formula; symmetry; system; experiment; method; remark; result
monoclinic PbCd5S3Se3; Cm; -; -; HSE06; -; "calculated largest spacing between adjacent energy levels near the Fermi level 1.643 eV; calculated energy separation between the highest filled and lowest empty states 1.643 eV"
CuAsO4; C2/c; N substituting for O (site 2 of 2), 6.25% N; -; LC-ωPBE; -; "calculated largest spacing between adjacent energy levels near the Fermi level 7.716 eV; calculated energy separation between the highest filled and lowest empty states 7.716 eV; M_tot per cell 1 Bohr magnetons; maximum local spin moment 0.797 Bohr magnetons"
orthorhombic MgSn3Zn2O6; Pmm2; -; -; HSE06+D3; -; "calculated largest spacing between adjacent energy levels near the Fermi level 1.199 eV; calculated energy separation between the highest filled and lowest empty states 1.199 eV"
tetragonal SrMg2H6; P4/mmm; point defect Sb(Mg), 1/8 substitution; -; HSE06; -; "calculated largest spacing between adjacent energy levels near the Fermi level 1.902 eV; calculated energy separation between the highest filled and lowest empty states 1.040 eV; M_tot per cell 1 Bohr magnetons; maximum local spin moment 0.073 Bohr magnetons"
monoclinic Mo4S5SeTe2; Pm; point defect Li(i)^{0}, supercell of 24 atoms; -; r2SCAN+D3(BJ); -; "calculated largest spacing between adjacent energy levels near the Fermi level 0.666 eV; calculated energy separation between the highest filled and lowest empty states 0.000 eV"
monoclinic Sr3Ga2As4; C2/c; -; -; DD-RSH-CAM; -; "calculated largest spacing between adjacent energy levels near the Fermi level 1.423 eV; calculated energy separation between the highest filled and lowest empty states 1.423 eV"
pyrochlore Lu2Ti2O7; Fd-3m; Ga substituting for Ti, 1 in 8; -; HSE06; doubtful: the cell isn't fully relaxed; "calculated largest spacing between adjacent energy levels near the Fermi level 4.088 eV; calculated energy separation between the highest filled and lowest empty states 0.000 eV; M_tot per cell 1 Bohr magnetons; maximum local spin moment 0.104 Bohr magnetons"
monoclinic Li2BrI; Cm; point defect Se(Br) (site 1 of 2), 1/12 substitution; -; PBE0; -; "calculated largest spacing between adjacent energy levels near the Fermi level 3.355 eV; calculated energy separation between the highest filled and lowest empty states 2.400 eV; M_tot per cell 1 Bohr magnetons; maximum local spin moment 0.575 Bohr magnetons"
SrBi2O6; P-31m; Zn substituting for Bi, 1 in 6; undoped SrBi2O6 (PbSb2O6 type, P-31m): band gap = 1.93 eV; vdW-DF-cx; -; "calculated largest spacing between adjacent energy levels near the Fermi level 0.722 eV; calculated energy separation between the highest filled and lowest empty states 0.000 eV"
monoclinic Bi2InS4Cl; C2/m; point defect Pb(Bi), 1/6 substitution; -; r2SCAN+rVV10; -; "calculated largest spacing between adjacent energy levels near the Fermi level 1.737 eV; calculated energy separation between the highest filled and lowest empty states 0.000 eV"
ZrSn2S6; P-31m; -; -; LDA; -; "calculated largest spacing between adjacent energy levels near the Fermi level 0.375 eV; calculated energy separation between the highest filled and lowest empty states 0.375 eV"
wurtz-stannite Ag2CdSiS4; -; point defect As(S) (site 1 of 3), 1/16 substitution; undoped Ag2CdSiS4 (Pmn21): band gap = 2.56 eV (powder, diffuse reflectance); r²SCAN; -; "calculated largest spacing between adjacent energy levels near the Fermi level 0.590 eV; calculated energy separation between the highest filled and lowest empty states 0.351 eV"